Task: estimate the PET-OMAD-S (machine-learned potential) result for WMo [P21/m].
Answer: volume 15.5 A^3/atom

Q: What does PET-MAD-S 1.6 (machine-learned potential) give for Al5InP2As3Sb [P1]?
A: The volume is 24.0 A^3/atom.

Q: What does LAK give for Zr6FeS2 [P-62m]?
A: The volume is 19.1 A^3/atom.

Q: What does PBE give for Ga2AlAs3 [Imm2]?
A: The volume is 23.7 A^3/atom.

Task: estimate the SCAN result for Ta5VN6 [P-6].
Answer: volume 11.0 A^3/atom

Q: What does PBE give for MnFeNi2 [Pmmm]?
A: The volume is 11.8 A^3/atom.

Task: estimate the rigid-ion Morse (force field) result for titanium orthosilicate (TiSiO4) [F-43m].
Answer: volume 20.0 A^3/atom

Task: estimate the rev-vdW-DF2 result for SnGeSe2 [Pmc2_1].
Answer: volume 25.4 A^3/atom

Task: estimate the MACE-MPA-0 (machine-learned potential) result for TaNbO5 [Pmc2_1] (remark: doubtful: it relaxed to a cell whose proportions differ from the given one's by over 8%).
Answer: volume 17.6 A^3/atom

Q: What does LDA give for lanthanum yttrium oxide (LaYO3) [P3m1]?
A: The volume is 14.3 A^3/atom.

Task: estimate the SevenNet-0 (machine-learned potential) result for marcasite iron ditelluride.
Answer: volume 21.3 A^3/atom
Measurements on it find a volume of 21.44 Å³/atom (diffraction).

Task: estimate the PBE result for GeSiO4 [C2].
Answer: volume 16.1 A^3/atom

Task: estimate the SevenNet-l3i5 (machine-learned potential) result for CoNiB [Ima2].
Answer: volume 8.7 A^3/atom

Q: What does PBE+D4 give for orthorhombic tridymite (silica) [C222_1]?
A: The volume is 14.3 A^3/atom.
As measured, it has a volume of 15.08 Å³/atom (diffraction).

Task: estimate the PBE result for Sn2GeSiO8 [P2/m].
Answer: volume 10.7 A^3/atom

Task: estimate the PBE result for Pb3Se2Te [Immm].
Answer: volume 31.8 A^3/atom

Q: What does LDA give for CaCdF4 [P4/mmm]?
A: The volume is 12.4 A^3/atom.

Task: estimate the SevenNet-0 (machine-learned potential) result for BeZnO2 [I-42d].
Answer: volume 9.3 A^3/atom

Task: estimate the Stillinger-Weber (force field) result for zincblende mercury selenide.
Answer: volume 28.2 A^3/atom
When it is measured, the volume is 28.07 Å³/atom (diffraction).

Task: estimate the PBEsol result for CdGeS2 [Pm].
Answer: volume 19.7 A^3/atom

Q: What does r²SCAN give for fcc thorium?
A: The volume is 32.0 A^3/atom.
Experimentally, Th (Fm-3m) has a volume of 32.86 Å³/atom (diffraction).

Task: estimate the r²SCAN result for NaInS2 [R-3m].
Answer: volume 20.9 A^3/atom
In the lab, NaInS2 (R-3m) shows a volume of 20.76 Å³/atom (diffraction).

Task: estimate the SevenNet-l3i5 (machine-learned potential) result for CoAg [R-3m].
Answer: volume 14.6 A^3/atom

Q: What does PBEsol give for LiNbO3-type lithium tantalate?
A: The volume is 10.5 A^3/atom.
Experiment gives it a volume of 10.56 Å³/atom (diffraction).

Q: What does PBE give for Ga2PAs [C2]?
A: The volume is 22.2 A^3/atom.

Q: What does PBE give for MgScIn5HfO12 [C2]?
A: The volume is 15.2 A^3/atom.

Q: What does PBE+D3(BJ) give for TiSSe [P6_3mc]?
A: The volume is 19.9 A^3/atom.

Task: estimate the PET-MAD-S 1.6 (machine-learned potential) result for SnSi3C4 [P3m1].
Answer: volume 11.8 A^3/atom

Q: What does r2SCAN+D3(BJ)-ATM give for SbI3F8 [P-1]?
A: The volume is 21.9 A^3/atom.

Q: What does PBEsol give for Ba2LaTaO6 [C2/m]?
A: The volume is 15.8 A^3/atom.

Task: estimate the Stillinger-Weber (force field) result for Zn6SSe5 [Cm].
Answer: volume 22.3 A^3/atom

Task: estimate the r²SCAN result for Na2CdSi [F-43m].
Answer: volume 20.4 A^3/atom